Q: What does DFT-PBEsol give for C15 NbCo₂?
A: The volume is 12 Å³ per atom.
Experimentally, it has a volume of 12.95 Å³/atom (diffraction).

Task: estimate the HSE06+D3 result for ICl₃ (P-1) (1 GPa).
Answer: volume 30 Å³ per atom
Measurements on ICl3 (P-1) at ambient pressure find a volume of 30.47 Å³/atom (diffraction).

Q: What does BEEF-vdW give for CaLaCuS₃ (Cmcm)?
A: The volume is 23 Å³ per atom.

Task: estimate the DFT-HSE06 result for CuAgSbO₃ (Pc) (5 GPa).
Answer: volume 13 Å³ per atom